[DFT (LDA)] Au2Nb3S6Te in P-62m: theoretical band gap = 0.0 eV
[DFT-PBEsol] InOF in Fddd, +2.25% shear strain between [100] and [010] (remark: without LO-TO splitting): top optical phonon = 599 cm-1
[rev-vdW-DF2] NbPtS2Se2 in C2/m: theoretical band gap = 0.0 eV
[DFT-PBEsol] Ti12In2TlSn in P-6m2, [0001] axis strained uniaxially by +0.75%: density of states within about 0.4 eV of the Fermi level = 1.208 states/eV per atom, energy relative to the unstrained cell = 0.614 meV/atom, uniaxial stress, positive in tension = 1.450 GPa
[DFT-PBEsol] WTe2, sheet, uniaxial strain of +1% in the sheet plane, transverse to the shortest primitive vector: theoretical band gap = 0.0 eV
[PBE0] cubic CeO2, [110]–[001] shear strain: +4.5%: theoretical band gap = 4.2 eV; vs measured: unstrained CeO2 (Fm-3m): band gap 3.2 eV (approximate value)
[GFN1-xTB (tight binding)] β-Si3N4, +2% (10-10) biaxial strain, out-of-plane dimension fixed: mean electron mass = 1.33 m_e; vs measured: Si3N4 (amorphous): electron mass 0.5 m_e (film, approximate value)
[WC] K3Cl2I in P-6m2: mean electron mass = 0.41 m_e
[DFT-PBE] Li2Ga2SiGe3O12 in P1: volume = 11 Å³/atom
[DFT-PBEsol] MgHgAsBr in R3m: volume = 30 Å³/atom
[PET-MAD-S 1.6 (machine-learned potential)] In3Ga3N4As2 in P3m1: volume = 17 Å³/atom
[DFT-PBEsol] NiAs-type MoN in P6_3/mmc, [0001] axis strained uniaxially by +0.5% (remark: without LO-TO splitting): top optical phonon = 577 cm-1
[MACE-MPA-0 (machine-learned potential)] GdRu3Si2 in P6/mmm: lowest optical phonon at the zone centre (negative if imaginary) = 56.33 cm⁻¹
[PET-OMat-S (machine-learned potential)] Pb2SnSe3 in P-3m1: volume = 29 Å³/atom
[DFT-PBEsol] TiMoNi2Si4 in P2/m (remark: doubtful: it includes the strain energy of another functional's geometry): energy of formation = -0.5 eV/atom
[HSE06@PBE] MgZnO2 in Pmn2_1: theoretical band gap = 3.7 eV; vs measured: MgZnO2 (alloy, P63mc): band gap 4.5 eV (film)
[DFT-PBEsol] CuCo2InO4 in C2/m: shortest distance from Cu to its first shell of neighbours = 2.043 Å, longest distance from Cu to its first shell of neighbours = 2.043 Å
[PET-OMat-S (machine-learned potential)] GaAl3B2As6 in Cm, -1% equibiaxial strain in (001): energy relative to the unstrained cell = 1.942 meV/atom, mean in-plane stress, positive in tension = -1.597 GPa
[DFT (r2SCAN)] BiSbSe2Te, sheet, biaxially strained in plane by +2%: ionization energy = 6.0 eV
[DFT-PBEsol] δ′-NbN, +0.8% equibiaxial strain in (0001): density of states within about 0.2 eV of the Fermi level = 0.210 states/eV per atom, mean Fermi velocity = 4.824 10⁵ m/s, energy relative to the unstrained cell = 3.149 meV/atom, mean in-plane stress, positive in tension = 5.824 GPa
[PBE+D3(BJ)] gray selenium (Se), -3.6% equibiaxial strain in (0001): lowest optical phonon at the zone centre (negative if imaginary) = 132.8 cm⁻¹
[SevenNet-l3i5 (machine-learned potential)] NaSnS2 in Imma: volume = 22 Å³/atom
[vdW-DF2] InScAl2N4 in Cm: energy of formation = -1.3 eV/atom
[DFT (LDA)] TiNbSiGe in Pmmm, [001] axis strained uniaxially by +3%: density of states within about 0.2 eV of the Fermi level = 0.590 states/eV per atom